formula; space group; case; functional; remark; result; measured
InTe₂; P-3m1; -0.5% biaxial strain parallel to (10-10); HSE06; -; "density of states within about 0.2 eV of the Fermi level 0.490 states/eV per atom; mean Fermi velocity 8.380 10⁵ m/s"; -
Mn3Fe3Pt2Ni2; P4mm; at 6 GPa; HSE06; -; net magnetic moment 2.27 μB per atom; -
Co₂Pd₂Cu₃; Imm2; +2% [100] uniaxial strain; LDA; -; calculated band gap 0.00 eV; -
Sc8Ge2N2Se3S; C2/m; -; PBEsol; -; formation energy -1.47 eV per atom; -
Li₆PO₅Cl; F-43m; -; PBEsol; -; volume 10.7 Å³ per atom; -
Na₂GaH₅; P4/mmm; keeping the Na₂AlH₅ lattice; AM05; -; hole mass (harmonic mean over directions) 0.763 m_e; -
Ga₂Al₃B₃P₈; P-6m2; -; r²SCAN+D3(BJ); -; volume 16.9 Å³ per atom; -
Mn₄CuTe₈; F-43m; -; HSE03; -; calculated band gap 0.00 eV; -
spinel CuCr₂Se₄; -; -; HSE06; -; largest spin moment on one atom 3.161 μB; ordered moment 2.8079 μB (spinel, for Cr, 4.2 K, B site)
Ta₂RuAl₃; P6₃/mmc; -; MACE-MPA-0 (machine-learned potential); -; lowest optical phonon at the zone centre (negative if imaginary) 75.99 cm⁻¹; -
CH4N2O; P-421m; at 3 GPa; rVV10; -; calculated smallest direct gap 4.843 eV; CH4N2O (P-421m) at ambient pressure: optical gap 6.18 eV (optical data)
KAg₃CdC₆N₆; P312; +1% biaxial strain parallel to (0001); mBJ; -; mean electron effective mass 0.81 electron masses; -
YScRh₂Te₂; P-4m2; -; HSE06; doubtful: it includes the strain energy of another functional's geometry; formation energy -1.39 eV per atom; -
ScO2; C2/m; +2.4% biaxial strain in the (001) plane; HSE06; doubtful; hole mass (harmonic mean over directions) 1.563 m_e; -
covellite CuS; P63/mmc; -; rSCAN; doubtful: it includes the strain energy of another functional's geometry; formation energy -0.30 eV per atom; formation enthalpy -53.1 kJ/mol (298 K)
β-acetonitrile (C2H3N); Cmc21; at 6 GPa; G0W0+BSE; -; "binding energy of the lowest direct exciton 2.419 eV; energy of the lowest bright exciton 7.676 eV; refractive index at 589 nm with excitons 1.681"; -
ScPt₂Au; P4/mmm; -; WC; -; density of states within about 0.2 eV of the Fermi level 0.113 states/eV per atom; -
lead metatantalate (PbTa₂O₆); P-31m; -; r²SCAN0; -; calculated smallest direct gap 5.558 eV; -
Y₂Cu₂In; P4/mbm; +2.4% [110] uniaxial strain; r²SCAN+rVV10; -; volume 21.0 Å³ per atom; -
α-germanium monosulfide; -; -; PBE0-1/3; -; calculated band gap 2.89 eV; band gap 1.65 eV (orthorhombic, direct)
Mo₄Rh₃Ni₃; P3m1; -; optPBE-vdW; doubtful: it includes the strain energy of another functional's geometry; formation energy 0.11 eV per atom; -
Hg₂Cd₃S₄Se; I-4m2; -; LDA; doubtful: the gap is so narrow that the bands may be inverted; hole mass (harmonic mean over directions) 0.090 m_e; -
MgTcF₆; R-3; -; PET-MAD-S 1.6 (machine-learned potential); -; "elastic constant C44 33.86 GPa; Poisson's ratio (Hill average) 0.100; longitudinal speed of sound in a polycrystal 3.700 km/s; transverse speed of sound in a polycrystal 2.467 km/s; elastic Debye temperature 344.7 K"; -
Cu3FeS4; I-42m; -; PBEsol; -; "elastic constant C13 79.19 GPa; elastic constant C33 102.2 GPa; elastic constant C44 27.52 GPa; largest spin moment on one atom 2.338 μB; Poisson's ratio (Hill average) 0.393; longitudinal speed of sound in a polycrystal 5.010 km/s"; -
Fe₆GaTl; P4/mmm; -; PBEsol; -; volume 12.6 Å³ per atom; -
Ru₃Cu₂Co₂; C2/m; -; PBEsol; -; volume 12.1 Å³ per atom; -
CdHg₃Zn₄Se₈; P3m1; -; LDA; -; volume 24.8 Å³ per atom; -
AgHg2AlS4; I-42m; -; r2SCAN; -; calculated band gap 0.85 eV; -
lead (Pb); I4/mmm; -; PBEsol; -; volume 30.0 Å³ per atom; Pb (Fm-3m): volume 30.33 Å³/atom (diffraction)
YScCSe; P6₃mc; -; r2SCAN; -; "lattice constant a 3.642 Å; lattice constant c 12.77 Å; density 5.090 g/cm³; mean distance to the nearest neighbour 2.528 Å"; -
RbAuCl4; P21/c; -; PET-OMAD-S+D3(BJ) (machine-learned potential); -; lowest optical phonon at the zone centre (negative if imaginary) 23.12 cm⁻¹; -
Zr₆CrAs₂; P-62m; -; MS-PBEl; -; volume 19.5 Å³ per atom; -